- trigonal BaAlGeH in P3m1, +0.5% uniaxial deformation along [0001]: HSE06@PBE calculated VBM–CBM gap 1.15 eV
- Hf2ZrSeTe5 in P3m1: rev-vdW-DF2 mean atomic volume 29.0 Å3/atom
- rhombohedral BaGe7P12 in R-3, (0001) biaxial strain, ε = +1%: GGA-PBEsol elastic strain energy 1.429 meV atom⁻¹, average in-plane stress (tensile positive) 1.121 GPa
- rhombohedral ZrTiSe2H2Br2 in R3m, (0001) biaxial strain, ε = -2.25%: rVV10 calculated E_g (direct) 1.438 eV
- rhombohedral Sn3Te4 in R-3m: HSE calculated VBM–CBM gap 0.00 eV
- trigonal NbW2S4Se2 in P-3m1: r²SCAN+rVV10 N(E) within ~0.2 eV of E_F 0.431 states/eV per atom
- orthorhombic CoAl2SO8 in Cmmm: HSE total magnetic moment per atom 0.08 μB/atom
- orthorhombic Ti4Co in Ibam: MACE-MPA-0 (machine-learned potential) formation energy from the elements -0.11 eV atom⁻¹
- C20H12N4S4 in C2/c, at 1 GPa: PET-OMat-S+D3(BJ) (machine-learned potential) (remark: without LO-TO splitting) highest Γ-point phonon frequency 3192 cm^-1
- trigonal Mn2MoS4Se2 in P3m1: WC (remark: doubtful: it includes the strain energy of another functional's geometry) formation energy from the elements -0.58 eV atom⁻¹
- cubic Zr2Pt6B in Fm-3m: SevenNet-l3i5 (machine-learned potential) elastic stiffness coefficient c11 244.4 GPa, elastic stiffness coefficient c12 176.1 GPa, elastic stiffness coefficient c44 -189.2 GPa
- CoPt3 in Pm-3m, +0.5% uniaxial strain along [001]: r²SCAN N(E) within ~0.2 eV of E_F 0.801 states/eV per atom, ⟨v_F⟩ 4.217 10⁵ m/s, electron spin polarization in an energy window around E_F -16.95 %, maximum spin magnetic moment on a single atom 2.207 μ_B [measured: unstrained CoPt3 (Pm-3m): ordered moment = 1.64 μB (for Co, polarized neutron diffraction)]